DFT results

Al3CoNi2Ru2 (R3m), uniaxial strain ε = +1% along [1-100] | r²SCAN | volume 12.4 Å³ per atom
Nb2S6W (P-6m2), at 1.5 GPa | LAK | density of states within about 0.2 eV of the Fermi level 0.567 states/eV per atom
C5H3I2N (Fmm2), at 3 GPa | LDA (remark: doubtful) | hole mass (harmonic mean over directions) 0.691 m_e
2H-WTe2 (P63/mmc), +0.75% uniaxial strain along [11-20] | vdW-DF-C09 | calculated band gap 0.69 eV [experiment: WTe2 (1T'): band gap 0.06 eV (monolayer, film, epitaxial, approximate, spin-orbit gap, STS and ARPES)]
ordered LaZn1.5Cd2.5 (C2) | r²SCAN | density of states within about 0.2 eV of the Fermi level 0.487 states/eV per atom
C3H12BN (R3m), at 3 GPa | SCAN+rVV10 | mean electron mass 1.39 electron masses
BaSe3Ti (P63/mmc), uniaxial strain ε = +1% along [0001] | PET-OMAD-S (machine-learned potential) | volume 24.9 Å³ per atom
CoNi5 (P2/m), +1.5% biaxial strain in the (100) plane | PBEsol | longest distance from Co to its first shell of neighbours 2.477 Å | strain normal to the (100) plane -1.087 %
post-perovskite MgGeO3 (Cmcm) | PET-OMAD-S (machine-learned potential) | volume 9.2 Å³ per atom [experiment: MgGeO3 (C2/c): volume 10.88 Å³/atom (293 K, diffraction)]
Al2Ni8P (Immm), uniaxial strain ε = -1.2% along [100] | r²SCAN | volume 11.1 Å³ per atom
Cl4H2Sn2 (P21/c), at 1 GPa | rVV10 | mean electron mass 1.19 electron masses
Bi2Mo2O7 (Fd-3m) | r²SCAN | energy of formation -1.73 eV per atom
ordered Ta0.25Nb0.75B (Pm-3m), uniaxial strain ε = -0.8% along [110] | HSE06 | calculated band gap 0.00 eV
AuI4Li3 (Amm2) | DSH | calculated band gap 4.04 eV
Al4In2NdY (P4/mmm) | r²SCAN | bulk modulus 69 GPa
AlB4Ti (P6/mmm) | PBEsol | volume 8.4 Å³ per atom
CuInSSe (C2), ordered P1 structure with 50% unlike-atom pairs | PBEsol | bulk modulus 65 GPa
Co4Fe5Ni (P4/mmm) | MACE-MPA-0 (machine-learned potential) | energy of formation -0.03 eV per atom
BCl5GeH3PSi (P21/m), at 1 GPa | HSE06+D3(BJ) | calculated band gap 3.78 eV
rock-salt CZr (Fm-3m) | SCAN | density of states within about 0.2 eV of the Fermi level 0.135 states/eV per atom
FeZn2 (Pnma) | MACE-MPA-0 (machine-learned potential) (remark: without LO-TO splitting) | top optical phonon 216 cm⁻¹
Cr3Pd7 (C2/m), alternating spin-up and spin-down (010) planes | r²SCAN | density of states within about 0.4 eV of the Fermi level 1.036 states/eV per atom | largest spin moment on one atom 3.491 μB | energy relative to the ferromagnetic start -103.3 meV per Cr atom
beta-SeSn, uniaxial strain ε = -1% along [001] | r2SCAN+rVV10 (remark: doubtful: the gap is so narrow that the bands may be inverted) | hole mass (harmonic mean over directions) 0.095 m_e [experiment: unstrained SeSn (orthorhombic Pnma (layered, black-phosphorus-like)): hole mass 0.2 m_e (Shubnikov-de Haas oscillations)]
Hg4PbTe5 (R-3m), using the Cd4PbTe5 cell parameters | HSE06 | calculated band gap 0.00 eV